Compound; Space group; System; Functional; Result; expt.
Sc3FeRh2; P4/mmm; -; PET-OMat-S (machine-learned potential); lowest optical phonon at the zone centre (negative if imaginary) 85.07 cm⁻¹; -
cubic Sr3PCl3; Pm-3m, cubic; -; DFT-PBEsol; volume 30.2 Å³ per atom; -
tetragonal Cs2CaCl2I2; I4/mmm, tetragonal; uniaxially strained by -1.5% along [100]; MACE-MPA-0 (machine-learned potential); "energy relative to the unstrained cell 0.925 meV/atom; uniaxial stress, positive in tension -0.476 GPa"; -
ZnV2O6; Amm2; +1% biaxial strain in the (001) plane; EV93; "mean electronic relative permittivity 3.931; long-wavelength refractive index (mean over directions) 1.983"; -
cubic NaLaRuH6; F-43m, cubic; -; DFT-r2SCAN; "density 4.608 g/cm³; mean distance to the nearest neighbour 1.900 Å; lattice constant a 7.292 Å; mean distance from the La site to its 12 nearest neighbours 2.581 Å"; -
tetragonal GdIr2Ga2; I4/mmm, tetragonal; -; DFT-PBEsol; bulk modulus 147 GPa; -
BaAl2O4; P6322; -1.5% uniaxial strain along [0001]; rigid-ion Morse (force field); volume 14.7 Å³ per atom; unstrained BaAl2O4 (P6322): volume 14.82 Å³/atom (diffraction)
NaBaHgSb; F-43m; on the lattice of NaCaHgSb; HSEsol; calculated band gap 0.92 eV; -
cubic Ba2CrSbO6; Fm-3m, cubic; biaxially strained by +0.75% in the (111) plane; PBE0; lowest optical phonon at the zone centre (negative if imaginary) 127.5 cm⁻¹; -
tetragonal BaTiN2; P4/nmm, tetragonal; constrained to the BaHfN2 lattice; DFT-r2SCAN; "mean distance to the nearest neighbour 2.179 Å; mean distance from the Ti site to its 5 nearest neighbours 2.094 Å"; -
CsKAuSb; P21/m; -; rev-vdW-DF2; volume 37.8 Å³ per atom; -
tetragonal CsGaF4; P4/mmm, tetragonal; -; PET-MAD-S 1.6 (machine-learned potential); "elastic constant C44 23.66 GPa; Poisson's ratio (Hill average) 0.262; longitudinal speed of sound in a polycrystal 4.557 km/s; transverse speed of sound in a polycrystal 2.587 km/s; elastic Debye temperature 339.0 K"; -